Computed values

With r2SCAN+rVV10, we obtain for AuMnBa2Te2F3 in C2/m a mean atomic volume of 25 Å³ per atom.
With r2SCAN+U, we obtain for VNb2Mg2O8 in C2/c a G of 67 GPa and an E of 176 GPa.
With r2SCAN meta-GGA, we obtain for the (103) surface of Ag2Th2N2TeSe in P4/nmm a specific surface energy of 0.8 J/m².
Calculations on NiCo5(0001) in P-3m1 with r2SCAN meta-GGA yield a work function φ of 4.4 eV.
With GW (G0W0 from r2SCAN), we obtain for In(NO3)3 in R-3c (start: r²SCAN) a theoretical Eg of 7.2 eV.
With r2SCAN+rVV10, we obtain for Au5SbS4 in P-1 a mean atomic volume of 23 Å³ per atom.
Calculations on LaMg2AsS5 in P-1 with r2SCAN+rVV10 yield a density ρ of 3.74 g/cm^3, an energy relative to competing phases of 55 meV per atom and a cohesion energy of 4.39 eV atom⁻¹.
Calculations on RuMn3TiP4 in P2_1/m with r2SCAN+rVV10 yield a formation energy of -0.4 eV atom⁻¹.
Calculations on NiCO3·5H2O in P1 with HSE06 hybrid DFT yield a theoretical minimum direct band gap of 5.86 eV.
Calculations on LaFeO3 in Cmcm with r2SCAN meta-GGA yield a maximum on-site magnetic moment of 3.56 Bohr magnetons and a magnetic polarization J of 0.25 T. In the lab, LaFeO3 (Pnma) shows an ordered moment of 4 μB (for Fe, 290 K, neutron powder diffraction). In the lab, LaFeO3 (orthoferrite (perovskite), Pnma) shows a saturation magnetisation of 0.00829 T (298 K, weak net moment of canted antiferromagnet).
Calculations on L10 PdNi(100) with GGA-PBEsol yield a work function φ of 4.9 eV.
With r2SCAN meta-GGA, we obtain for Ag2Ca2SiO5 in P2_1/m a net spin moment of 0.0 μ_B/atom.
With r2SCAN+U+rVV10, we obtain for FeZnOCl3 in Pmmn a maximum on-site magnetic moment of 3.86 Bohr magnetons, a magnetic polarization J of 0.00 T and a ferromagnetic stabilization energy relative to the lowest competing magnetic order of -132 meV per magnetic atom.
With r2SCAN meta-GGA, we obtain for Sc3AlC2OF2 in P63mc a formation energy of -2.3 eV atom⁻¹.
With r2SCAN meta-GGA, we obtain for V2P(112) in Pnma a specific surface energy of 2.0 J/m².
With r2SCAN+rVV10, we obtain for ZnSnSb2 in P3m1 a bulk modulus of 48 GPa. As measured, ZnSnSb2 (I-42d) has a bulk modulus of 52.6 GPa (polycrystal, from pulse-echo speeds of sound extrapolated to zero porosity).
Calculations on MgCa3Ba4Si4 in Pm with r2SCAN meta-GGA yield a density ρ of 3.51 g/cm^3, an energy relative to competing phases of 21 meV per atom and a cohesion energy of 3.40 eV atom⁻¹.
Calculations on RuGd3O6 in Ia-3 with r2SCAN meta-GGA yield a bulk modulus of 151 GPa.
Calculations on ZrTa2O8 in F222 with r2SCAN meta-GGA yield a formation energy of -2.8 eV atom⁻¹.
Calculations on Mg4Si2O7(NH2)(OH) in Cm with r2SCAN+rVV10 yield a mean atomic volume of 13 Å³ per atom.
Calculations on Fe6Co2Rh3Ga in P2/m (double counting: fixed, bands: pbesol, kelvin: 600) with PBEsol+DMFT at 600 K with a fixed double counting, paramagnetic yield a DMFT-calculated electronic gap of the paramagnet of 0.0 eV, a largest dynamically screened local magnetic moment along a single axis in the paramagnetic phase (DMFT) of 2.66 Bohr magnetons and a largest single-axis instantaneous local moment from dynamical mean-field theory of 2.86 Bohr magnetons.
With r2SCAN+rVV10, we obtain for AcBN2 in P-1 a mean atomic volume of 14 Å³ per atom.
Calculations on AlMn2Li in Fm-3m with r2SCAN meta-GGA yield a bulk modulus of 65 GPa.
Calculations on BiLaS3 in P2_1/m with r2SCAN+rVV10 yield a formation energy of -1.5 eV atom⁻¹.
With r2SCAN meta-GGA, we obtain for Rh5Ge3 in Pbam a density ρ of 10.72 g/cm^3, an energy relative to competing phases of 25 meV per atom, a cohesion energy of 5.33 eV atom⁻¹ and a DOS(EF) of 0.61 per eV per atom. Measurements on Rh5Ge3 (Pbam) find a density of 10.6 g/cm³ (orthorhombic, pycnometry).
Calculations on TaO2F in P3_121 with r2SCAN meta-GGA yield a formation energy of -3.3 eV atom⁻¹.
With r2SCAN meta-GGA, we obtain for Cu3Pt2Co3 in P4mm a mean atomic volume of 12 Å³ per atom.
Calculations on WP4 in Pmc2_1 (no spin) with r2SCAN+rVV10 yield a mean atomic volume of 17 Å³ per atom.
With r2SCAN+rVV10, we obtain for ZrHPO4F2 in P-1 a formation energy of -2.9 eV atom⁻¹.
Calculations on Co2Ge in Fmmm with r2SCAN meta-GGA yield a formation energy of 0.2 eV atom⁻¹.
Calculations on PdFe4 in I4/mmm with r2SCAN meta-GGA yield a mean atomic volume of 13 Å³ per atom.
With r2SCAN meta-GGA, we obtain for Al2FeGe in Pna2_1 a mean atomic volume of 14 Å³ per atom.